Computed values

tetragonal NiAu3 (space group #123)
functional: PBEsol
calculated VBM–CBM gap: 0.0 eV

tetragonal InAl2P2As (space group #119), using the GaAl2P2As cell parameters
functional: mTASK
calculated VBM–CBM gap: 2.5 eV

cubic rubidium hexaiodotellurate(IV) (space group #225), using the Cs2TeI6 cell parameters
functional: HSE06
calculated VBM–CBM gap: 2.1 eV
experimental value: unstrained Rb2TeI6 (P4/mnc): optical gap 1.43 eV (optical)

monoclinic Mg2CoZn2Ag (space group #12)
functional: r2SCAN
calculated VBM–CBM gap: 0.0 eV